DFT results

formula	space group	system	method	remark	result	experiment
YBiCl$_6$	C2, #5	S$_{Cl}$ (site 2 of 3), sublattice concentration 1/24	r²SCAN+D3(BJ)	doubtful	maximum site-projected spin moment 0.751 μ_B	-
Fe$_5$Co$_3$Pt$_8$	Pm, #6	Ga$_{Fe}$ (site 3 of 5), sublattice concentration 1/10	r²SCAN	-	cell length a 5.456 Å; unit-cell parameter b 3.696 Å; lattice constant c 11.27 Å; doped-site bond distance d$_{avg}$, averaged over the 12 nearest neighbours 2.717 Å; volumetric strain based on volume per atom 0.447 %	-
W$_2$Mo$_2$Co	Cm, #8	(010) slab, 9.4 Å thick film	PET-OMat-S (machine-learned potential)	-	E$_{surf}$ 2.95 J/m2	-
In$_7$GaP$_3$As$_5$	P1, #1	neutral V$_{As}$ (site 3 of 5), relative to the pure elements, supercell of 32 atoms	PBEsol	-	defect formation energy 2.35 eV	-
Ni$_3$Cu	P4/mmm, #123	(110) slab, 7.0 Å thick film	HSE06	doubtful: it includes the strain energy of another functional's geometry	E$_{surf}$ 0.97 J/m2	-
Sr$_2$Bi$_2$O$_5$	Pnma, #62	-	PBEsol	-	ΔH$_f$ -2.04 eV/atom	-
Ba$_2$MgGa$_7$	P$\bar{4}$m2, #115	Ag$_{Mg}$, sublattice concentration 1/4	LDA	doubtful: it includes the strain energy of another functional's geometry	substitution energy 0.21 eV	-
Hg$_3$STe$_2$	Cmc2$_1$, #36	(100) slab, 13.4 Å thick film	r²SCAN	-	computed bandgap 0.75 eV	-
TiTa3Mo4	P4/mmm	-	TASK	-	electronic density of states near the Fermi level (within about 0.4 eV) 0.931 states/eV per atom	-
VO$_2$	C2/m, #12	-	MACE-MPA-0 (machine-learned potential)	-	bulk modulus B$_0$ 150 GPa	VO2 (monoclinic M1, P21/c): bulk modulus 194 GPa (single crystal, 300 K, single-crystal XRD equation of state)
SnAs	P63/mmc	(10-10) surface, 6.9 Å film	PBEsol	doubtful	electronic density of states near the Fermi level (within about 0.2 eV) 0.396 states/eV per atom	-
quaternary Heusler MnRhCoSn	F$\bar{4}$3m, #216	(110) slab, 8.6 Å thick film	PET-OMat-S (machine-learned potential)	-	E$_{surf}$ 1.51 J/m2	-
SrZn$_3$Ga	I4mm, #107	neutral V$_{Zn}$ (5-fold site), 25 atoms/cell	PBEsol	-	electronic density of states near the Fermi level (within about 0.4 eV) 0.459 states/eV per atom	-
Mg$_3$AuAg$_2$	-	slab cut parallel to the (101) plane, slab thickness ca. 9 Å, Miller indices {310} in the underlying cubic lattice, Li substitution at the outermost Ag positions	TM	-	electron work function 3.12 eV	-
YCu$_4$Ga$_6$	P$\bar{6}$m2, #187	Ge$_{Ga}$ (12-fold site), sublattice concentration 1/18	PET-MAD-S 1.6 (machine-learned potential)	-	substitution energy 0.59 eV	-
GeSi3	Pmmn	(001) surface, 21.9 Å film, hydrogen-capped	r²SCAN	-	computed direct band gap 0.982 eV	-
SrCuGe	P$\bar{6}$m2, #187	-	r²SCAN+rVV10	doubtful	electronic density of states near the Fermi level (within about 0.4 eV) 0.515 states/eV per atom	-
TiS2	P63mc	sheet, 5 layers	r²SCAN	doubtful	E$_{vac}$ − E$_{VBM}$ 6.02 eV	-
In$_3$Al$_6$BC$_2$	C2/m, #12	-	HSE06	-	volume per atom 16.7 Å³ per atom	-
Ba$_3$MgAg$_2$	P4/mmm, #123	(110) slab, 5.7 Å thick film	HISS	-	electron work function 2.23 eV	-
stannite Cu$_2$CdSnSe$_4$	-	Bi$_{Sn}$, sublattice concentration 1/4	LDA	-	computed largest energy gap near the Fermi level 0.204 eV; computed energy of the lowest unoccupied state relative to the highest occupied state 0.000 eV	undoped Cu2CdSnSe4 (tetragonal, I-42m): band gap 0.96 eV
Ni$_7$Sn	Fm$\bar{3}$m, #225	Pt$_{Ni}$ (next to 12 Ni), sublattice concentration 1/28	PBEsol	-	substitution energy -0.68 eV	-
TaRuO$_4$	I4$_1$md, #109	-	LDA	-	computed bandgap 0.00 eV	-
TiMo$_3$S$_5$Se$_3$	Cm, #8	N$_{Se}$ (site 2 of 3), sublattice concentration 1/6	rVV10	-	electronic density of states near the Fermi level (within about 0.4 eV) 0.410 states/eV per atom	-
MgZnSiO$_4$	C2/m, #12	neutral V$_{Si}$, 28 atoms/cell	rMS-RPBEl	-	net spin magnetic moment per cell 4 μ_B; maximum site-projected spin moment 0.721 μ_B	-
Ag$_2$PdCoF$_6$	P$\bar{1}$, #2	-	PBEsol	-	ΔH$_f$ -1.20 eV/atom	-
TiVGe	I4/mmm	(001) surface, 13.8 Å film	v2-sregTM	-	electron work function 3.54 eV	-
Co5Pt4	-	(110) film, about 11 Å thick ({100} on the underlying cubic axes)	PBEsol	-	net magnetization 1.19 μ_B/atom	-
WMo3S3Te5	Pm	neutral S-on-Te antisite (site 2 of 5), 24-atom cell, from the pure elements	PET-MAD-S 1.6 (machine-learned potential)	doubtful: it includes the strain energy of another functional's geometry	defect formation energy -0.95 eV	-
W$_3$MoSe$_4$Te$_4$	Pm, #6	-	optB88-vdW	-	electronic density of states near the Fermi level (within about 0.4 eV) 0.289 states/eV per atom; G$_H$ 20.83 GPa; Hill Young's modulus E$_H$ 53.11 GPa; isotropic Poisson ratio (VRH) 0.275	-
La2AlSi	Pmc21	(010) surface, 18.2 Å film	HISS+SOC	-	electron work function 3.43 eV	-
Ca$_3$W$_2$N$_6$	-	slab cut parallel to the (101) plane, around 8 Å in thickness, indices relative to the ordered structure's axes	HSE06	-	computed bandgap 1.76 eV	-